{"formula": "Rh3Co13", "sg": "P-6m2", "case": "Rh-site Cu (Cu_Rh) (site 1 of 2), 1 in 9", "xc": "r2SCAN", "substitution energy [eV]": 0.6}
{"formula": "(10-11) Nb6Cr7 surface", "sg": "R-3m", "case": "12.5 Å film", "xc": "HSE06", "density of states N(E) averaged over approximately E_F ± 0.2 eV [states/eV per atom]": 0.669}
{"formula": "ordered Sn1.5Si2.5GeC3", "sg": "P1", "case": "C-site P (P_C) (site 4 of 6), 1 in 12", "xc": "PBEsol", "remark": "doubtful: the cells may differ in a second way, such as a distortion that only some of them made, so their differences needn't come from the stated change", "density of states N(E) averaged over approximately E_F ± 0.4 eV [states/eV per atom]": 0.186}
{"formula": "AgCu2", "sg": "P-3m1", "xc": "PET-MAD-S 1.6 (machine-learned potential)", "ΔE_f [eV/atom]": 0.1}
{"formula": "Ru2Co", "sg": "P-6m2", "xc": "PET-OMat-S (machine-learned potential)", "mean atomic volume [Å3/atom]": 13}
{"formula": "ordered K0.25Na0.75HS", "sg": "P1", "xc": "PBEsol", "mean atomic volume [Å3/atom]": 24}
{"formula": "titanium disilicide (TiSi2)", "sg": "P3_212", "xc": "r²SCAN+SOC", "density of states N(E) averaged over approximately E_F ± 0.4 eV [states/eV per atom]": 0.381}
{"formula": "Hf3Ge2", "sg": "P4/mbm", "case": "Hf-site Bi (Bi_Hf) (4-fold site), 1 in 18", "xc": "r2SCAN", "density of states N(E) averaged over approximately E_F ± 0.4 eV [states/eV per atom]": 0.521}
{"formula": "TaNi2Ga", "sg": "Fm-3m", "case": "(110) surface, 6.3 Å film", "xc": "PBEsol", "WF [eV]": 4.6}
{"formula": "(0 1 0) CuPS surface", "sg": "Pnma", "case": "8.8 Å film", "xc": "PBEsol", "density of states N(E) averaged over approximately E_F ± 0.2 eV [states/eV per atom]": 0.363}
{"formula": "VCr7", "sg": "I4/mmm", "case": "(100) surface, 10.0 Å film", "xc": "r2SCAN", "mean nearest-neighbor separation [Å]": 2.401, "z_max − z_min of the slab's atomic positions [Å]": 8.119, "shortest interatomic contact [Å]": 2.357}
{"formula": "ordered Cs0.5Rb0.25K0.25CdP", "sg": "C2/m", "xc": "AM05", "conduction-band effective mass [m₀]": 0.05}
{"formula": "(11-20) AlB2-type ScZn2 surface", "case": "4.3 Å film", "xc": "HSE06", "calculated E_gap [eV]": 0.0}
{"formula": "Co2TlSe2", "sg": "I4/mmm", "case": "(101) surface, 10.9 Å film", "xc": "BEEF-vdW", "magnetic moment per atom [Bohr magnetons per atom]": 0.0}
{"formula": "(1 1 0) ordered Sn0.5Si1.5GeC surface", "sg": "Fmm2", "case": "4.9 Å film", "xc": "MACE-MPA-0 (machine-learned potential)", "surface energy [J m⁻²]": 0.7}
{"formula": "rutile VO2", "sg": "P42/mnm", "case": "(101) surface, 7.2 Å film", "xc": "HSEsol", "magnetic moment per atom [Bohr magnetons per atom]": 0.3}
{"formula": "YSc2Cu", "case": "film, in (110) orientation,, about 8 Å thick (on the ordered crystal's own axes), with Hf for the outermost Sc", "xc": "HISS", "density of states N(E) averaged over approximately E_F ± 0.2 eV [states/eV per atom]": 0.478, "spin polarisation of the electronic states near the Fermi level [%]": 3.70, "max. atomic spin moment m_s [Bohr magnetons]": 0.150}
{"formula": "Sc2FeC2", "sg": "C2/m", "xc": "PBEsol", "compression modulus [GPa]": 143}
{"formula": "La3Ag2Zn", "sg": "P4/mmm", "case": "(110) surface, 10.6 Å film", "xc": "r2SCAN", "surface energy [J m⁻²]": 0.8}
{"formula": "WMoPd4", "sg": "P4/mmm", "case": "(101) surface, 10.6 Å film", "xc": "r2SCAN", "WF [eV]": 4.5}
{"formula": "(10-11) U2PN2 surface", "sg": "P-3m1", "case": "5.8 Å film", "xc": "PBEsol", "mean nearest-neighbor separation [Å]": 2.219, "z_max − z_min of the slab's atomic positions [Å]": 4.732, "shortest interatomic contact [Å]": 2.055}
{"formula": "orthorhombic PtSi", "sg": "Pnma", "xc": "r2SCAN", "lattice parameter a [Å]": 5.622, "b-axis length [Å]": 3.612, "c-axis lattice parameter [Å]": 5.946, "D_calc [g cm⁻³]": 12.28, "mean nearest-neighbor separation [Å]": 2.418, "shortest interatomic contact [Å]": 2.418, "observed": "a = 5.595, b = 3.603, c = 5.932 Å (diffraction, on the paper's own axes), density 12.4 g/cm³ (MnP type)"}
{"formula": "γ-Nb4N3", "sg": "I4/mmm", "case": "N-site F (F_N) (site 1 of 2), 1 in 15", "xc": "r²SCAN+SOC", "remark": "doubtful: it includes the strain energy of another functional's geometry", "substitution energy [eV]": 0.6}
{"formula": "RuGaF6", "sg": "R-3", "xc": "M06", "calculated ε(lowest unoccupied) − ε(highest occupied) [eV]": 3.459, "max. atomic spin moment m_s [Bohr magnetons]": 0.900}